Crystal, Space group, Case, observed, Theory, Remark, Result
La₂BCl, "R3̄m, rhombohedral", -, -, PBEsol, -, lowest zone-centre optic mode frequency (negative when imaginary) 79.16 cm⁻¹
Cu6SnWSe7S, R3m, -, -, HSE06, -, formation energy -0.43 eV per atom
barium thallium tantalum oxide Ba₂TlTaO₆, "Fm3̄m, cubic", +0.8% uniaxial strain along [001], -, PET-OMat-S (machine-learned potential), without LO-TO splitting, maximum zone-center phonon frequency (no LO-TO splitting) 764 cm⁻¹
Na3AgBr3I, Pm-3m, -, -, HSE06, -, formation energy -1.35 eV per atom
W2S3O3, C2/m, -, -, r2SCAN+rVV10, -, formation energy -1.23 eV per atom
ZrZn₂ intermetallic, "P6̄2m, hexagonal", -, ZrZn2 (Fd-3m): volume = 16.86 Å³/atom (diffraction), SevenNet-0 (machine-learned potential), -, V/N 17.4 Å³ per atom
FeNi3S4, P-43m, -, -, MACE-MPA-0 (machine-learned potential), -, lowest zone-centre optic mode frequency (negative when imaginary) 79.64 cm⁻¹
Ti₂In intermetallic, "P6₃/mmc, hexagonal", -, -, PBEsol+SOC, -, density of states within about 0.2 eV of the Fermi energy 1.385 states/eV per atom
TaRh2B4, Immm, +1.5% uniaxial strain along [001], -, optB88-vdW, -, density of states within about 0.2 eV of the Fermi energy 0.245 states/eV per atom; E(ε) − E(0) 2.599 meV/atom; uniaxial normal stress (compression negative) 5.799 GPa
InAl₃AsBi₃, "Amm2, orthorhombic", -, -, PBEsol+SOC, -, formation energy 0.04 eV per atom
Cs₂PdClBr₃, "Amm2, orthorhombic", -, -, SevenNet-0 (machine-learned potential), without LO-TO splitting, maximum zone-center phonon frequency (no LO-TO splitting) 278 cm⁻¹
Li₂GeF₆, "P3̄1m, trigonal", on the lattice of Li2SnF6, -, r2SCAN, -, calculated energy band gap 7.02 eV
ZrAu intermetallic, "P4/nmm, tetragonal", -, -, MS2, -, density of states within about 0.2 eV of the Fermi energy 0.529 states/eV per atom; average electron speed at the Fermi level 4.977 10⁵ m/s
AgPt, P4/nmm, -, -, MACE-MPA-0 (machine-learned potential), without LO-TO splitting, maximum zone-center phonon frequency (no LO-TO splitting) 155 cm⁻¹
LuTaN₂O, "Ima2, orthorhombic", -, -, WC, -, orientationally averaged effective hole mass (harmonic average) 1.422 m_e
Cu₂Al₇ intermetallic, "P3̄1m, trigonal", on the lattice of Ag2Al7, -, r2SCAN, doubtful, basal-plane resistivity due to electron-phonon scattering at 300 K 7.683 micro-ohm cm; electron-phonon coupling parameter 0.556